Li2CaSiO4 (I-42m) (at 2.5 GPa) was studied in PBEsol, where its CBM effective mass equals 0.50 m_e. Within PBEsol, ordered W₀.₅Mo₀.₅ (R-3m, No. 166) (at 3 GPa) (remark: without LO-TO splitting) is found to have a maximum zone-center phonon frequency (no LO-TO splitting) of 235 cm⁻¹. Within LDA, ordered In₀.₅Sc₀.₅N (P3m1, No. 156) is found to have a C33 of 152.9 GPa and a C44 of 49.46 GPa. Within HSEsol, MgZn₅O₆ (P3m1, No. 156) is found to have a calculated bandgap energy of 2.7 eV. Within PBE, mullite-type Bi₂Al₄O₉ (+2% uniaxial strain along [010]) is found to have a CBM effective mass of 0.59 m_e. Within PBE, MgLa₂O₄ (I4/mmm, No. 139) is found to have a lattice parameter a of 3.926 Å, a length of lattice vector c of 12.58 Å, a volumetric mass density of 6.271 g/cm3, an average nearest-neighbour interatomic distance of 2.145 Å, a minimum distance from La to its nearest neighbors of 2.320 Å and a longest La bond length in the first coordination shell of 2.825 Å. TaV₂MoCN₃ (P3m1, No. 156) was studied in r²SCAN, where its Fermi-level density of states equals 0.257 states/eV per atom. A two-dimensional crystal of Zr₃Cl₄F₂ (+1.5% uniaxial strain in its plane, at right angles to a shortest lattice vector, other dimensions held) was studied in SevenNet-l3i5 (machine-learned potential), where its E_strain equals 1.623 meV/atom and its 2D uniaxial stress σ (positive in tension) equals 1.125 N/m. Within PET-OMat-S+D3(BJ) (machine-learned potential), ordered WSe₁.₅Te₀.₅ (P2₁/m, No. 11) is found to have a formation energy from the elements of -0.4 eV atom⁻¹. TaNb2WCo8 (R3m) (spins ferromagnetic) was studied in PBE, where its total magnetic moment per atom equals 0.2 μB/atom. Sc₂GaAlO₆ (R3, No. 146) was studied in r²SCAN, where its calculated minimum direct band gap equals 4.959 eV. Ni3GeSi (Cmcm) was studied in PET-OMat-S (machine-learned potential), where its cell volume per atom equals 13 Å³/atom. Within r²SCAN, InGaAsSb (P3m1, No. 156) (+1% biaxial strain in the (0001) plane, other dimensions held) is found to have a calculated bandgap energy of 0.0 eV. ordered CdS₀.₅Se₀.₅ (P-4m2, No. 115) (+3% biaxial strain in the (001) plane) was studied in PBEsol, where its cell volume per atom equals 27 Å³/atom. NaLiTa2O4 (P-3m1) (-0.8% biaxial strain in the (0001) plane) was studied in PBEsol, where its cell volume per atom equals 10 Å³/atom. LiPdGa₂ (Fm-3m, No. 225) (+2.4% biaxial strain in the (001) plane) was studied in PBE, where its DOS within ~0.2 eV of E_F equals 0.272 states/eV per atom, its ⟨v_F⟩ equals 9.812 10⁵ m/s, its E_strain equals 3.275 meV/atom and its mean in-plane stress (negative in compression) equals 1.280 GPa. AsTaO₂Se₂ (Cmmm, No. 65) was studied in PBEsol, where its DOS within ~0.4 eV of E_F equals 0.159 states/eV per atom. wurtzite magnesium telluride (at 3 GPa) was studied in rSCAN, where its cell volume per atom equals 31 Å³/atom. As measured, MgTe (P63mc) at ambient pressure has a volume of 32.42 Å³/atom (diffraction). Within vdW-DF-cx, barium oxide (P4/nmm, No. 129) is found to have a calculated minimum direct band gap of 3.366 eV. In experiments on BaO (NaCl type, Fm-3m), the smallest direct gap is 3.98 eV (single crystal, 2 K, direct gap at X point). Within RPBE, HfZrTiN₃ (P3m1, No. 156) is found to have a cell volume per atom of 11 Å³/atom. BaCo₂Bi₂O (P4/mmm, No. 123) was studied in MACE-MPA-0 (machine-learned potential), where its C44 equals 4.61 GPa, its Poisson's ratio (Hill) equals 0.404, its polycrystalline longitudinal sound velocity equals 2.945 km/s, its transverse elastic wave velocity in the polycrystal equals 1.185 km/s and its elastic Debye temperature θ_D equals 137.1 K. Mn₂OSe (P-4m2, No. 115) (+2% biaxial strain in the (001) plane, other dimensions held) was studied in PBEsol, where its total magnetic moment per atom equals 0.0 μB/atom. Within PBEsol, Ba₂SiMnS₆ (P-3m1, No. 164) is found to have a largest on-site spin moment of 2.722 Bohr magnetons. Within AM05, MoSiAs (P4/nmm) is found to have a C33 of 300.5 GPa, a C44 of 97.50 GPa, a Poisson's ratio (Hill) of 0.279, a polycrystalline longitudinal sound velocity of 6.402 km/s, a transverse elastic wave velocity in the polycrystal of 3.546 km/s and an elastic Debye temperature θ_D of 474.8 K.